## α-WC, -2% biaxial strain in the (0001) plane
PBE results
remark: without LO-TO splitting
highest optical phonon frequency at Γ: 625 cm⁻¹

## marcasite-type OsP2 (Pnnm)
r²SCAN results
remark: without LO-TO splitting
highest optical phonon frequency at Γ: 538 cm⁻¹

## 1T-HfSe2, +1% biaxial strain in the (0001) plane
MACE-MPA-0+D3(BJ) (machine-learned potential) results
remark: without LO-TO splitting
highest optical phonon frequency at Γ: 207 cm⁻¹

## 6H-BaTiO3, +2% uniaxial strain along [1-100], other dimensions held
rigid-ion Morse (force field) results
remark: without LO-TO splitting
highest optical phonon frequency at Γ: 804 cm⁻¹
experiment: unstrained BaTiO3 (tetragonal perovskite, P4mm): highest zone-centre phonon 520 cm⁻¹ (powder, 300 K, Raman spectroscopy)

## Pt2Ni2SiGe3 (Pm)
MACE-MPA-0 (machine-learned potential) results
remark: without LO-TO splitting
highest optical phonon frequency at Γ: 310 cm⁻¹

## YAlO3 (R32)
MACE-MPA-0 (machine-learned potential) results
remark: without LO-TO splitting
highest optical phonon frequency at Γ: 710 cm⁻¹

## ordered InSe0.75S0.25 (P3m1)
PET-OMAD-S+D3(BJ) (machine-learned potential) results
remark: without LO-TO splitting
highest optical phonon frequency at Γ: 268 cm⁻¹

## Cd2PCl (P3m1)
PET-OMat-S (machine-learned potential) results
remark: without LO-TO splitting
highest optical phonon frequency at Γ: 291 cm⁻¹

## rhombohedral GeTe, +1% biaxial strain in the (0001) plane
PBE results
remark: without LO-TO splitting
highest optical phonon frequency at Γ: 137 cm⁻¹
experiment: unstrained GeTe (rhombohedral ferroelectric, R3m): highest zone-centre phonon 127 cm⁻¹ (Raman scattering)

## Ni3Zn3In2 (Pmm2)
MACE-MPA-0 (machine-learned potential) results
remark: without LO-TO splitting
highest optical phonon frequency at Γ: 201 cm⁻¹

## hexagonal Na3Sb, +3% uniaxial strain along [1-100]
PBEsol results
remark: without LO-TO splitting
highest optical phonon frequency at Γ: 203 cm⁻¹

## ordered NiGe0.5Si0.5 (Pmn21)
SevenNet-l3i5 (machine-learned potential) results
remark: without LO-TO splitting
highest optical phonon frequency at Γ: 350 cm⁻¹

## AlBNP (P-6m2)
PBE+D3(BJ) results
remark: without LO-TO splitting
highest optical phonon frequency at Γ: 1022 cm⁻¹

## AuIn3As2Se2 (P-4m2)
PBEsol results
remark: without LO-TO splitting
highest optical phonon frequency at Γ: 216 cm⁻¹

## BN (P-6m2), -0.5% uniaxial strain along [11-20]
GFN1-xTB (tight binding) results
remark: without LO-TO splitting
highest optical phonon frequency at Γ: 1269 cm⁻¹
experiment: unstrained BN (hexagonal, P63/mmc): highest zone-centre phonon 1370 cm⁻¹ (Lorentz oscillator parameters from literature infrared data)

## Cu2TaN2Br (P-6m2)
SevenNet-l3i5 (machine-learned potential) results
remark: without LO-TO splitting
highest optical phonon frequency at Γ: 443 cm⁻¹

## GaAs (F-43m), on the lattice of GaP
PBE+D3(BJ) results
remark: without LO-TO splitting
highest optical phonon frequency at Γ: 309 cm⁻¹
experiment: unstrained GaAs (F-43m): highest zone-centre phonon 269 cm⁻¹ (far-infrared ellipsometry)

## K4CdP2 (R-3m)
PBE results
remark: without LO-TO splitting
highest optical phonon frequency at Γ: 327 cm⁻¹
experiment: highest zone-centre phonon 355 cm⁻¹ (powder, far-infrared absorption)

## GaTaC2 (P63mc)
PBE results
remark: without LO-TO splitting
highest optical phonon frequency at Γ: 793 cm⁻¹

## GeAsSe, isolated sheet, +2% biaxial strain in its plane
PET-MAD-S 1.6+D3(BJ) (machine-learned potential) results
remark: without LO-TO splitting
highest optical phonon frequency at Γ: 306 cm⁻¹

## Sc2GaAlN4 (C2/m)
PET-OMat-S (machine-learned potential) results
remark: without LO-TO splitting
highest optical phonon frequency at Γ: 641 cm⁻¹

## In3ScAl2N6 (P31m)
r²SCAN results
remark: without LO-TO splitting
highest optical phonon frequency at Γ: 698 cm⁻¹

## FePd3 (Pm-3m), on the lattice of FeCo3
PET-OMat-S (machine-learned potential) results
remark: without LO-TO splitting
highest optical phonon frequency at Γ: 379 cm⁻¹

## ZrS2 (P-3m1), -2.25% biaxial strain in the (0001) plane, other dimensions held
PBE+D3(BJ) results
remark: without LO-TO splitting
highest optical phonon frequency at Γ: 342 cm⁻¹
experiment: unstrained ZrS2 (P-3m1): highest zone-centre phonon 335 cm⁻¹ (Raman at room temperature)

## rocksalt CeO, -1% biaxial strain in the (111) plane
SevenNet-0 (machine-learned potential) results
remark: without LO-TO splitting
highest optical phonon frequency at Γ: 262 cm⁻¹

## In3Ag5O4 (Pm)
SevenNet-0 (machine-learned potential) results
remark: without LO-TO splitting
highest optical phonon frequency at Γ: 486 cm⁻¹

## Ti3Ta2Rh4Cu (P4mm)
MACE-MPA-0 (machine-learned potential) results
remark: without LO-TO splitting
highest optical phonon frequency at Γ: 268 cm⁻¹

## rock-salt SnTe (Fm-3m), +1.5% biaxial strain in the (0001) plane
PBEsol results
remark: without LO-TO splitting
highest optical phonon frequency at Γ: 37 cm⁻¹
experiment: unstrained SnTe (rock salt, Fm-3m): zone-centre TO phonon 3.2 meV (4 K)

## zincblende CdTe, +1.6% uniaxial strain along [001]
PBE results
remark: without LO-TO splitting
highest optical phonon frequency at Γ: 131 cm⁻¹
experiment: unstrained CdTe (F-43m): highest zone-centre phonon 141 cm⁻¹ (Raman scattering)

## PdPtSe2 (P-3m1)
PBEsol results
remark: without LO-TO splitting
highest optical phonon frequency at Γ: 180 cm⁻¹

## Cs2PtCl4 (P4/mmm)
PBEsol results
remark: without LO-TO splitting
highest optical phonon frequency at Γ: 330 cm⁻¹

## Pt2Si (I4/mmm), +3.6% uniaxial strain along [100]
CHGNet 0.3.0 (machine-learned potential) results
remark: without LO-TO splitting
highest optical phonon frequency at Γ: 216 cm⁻¹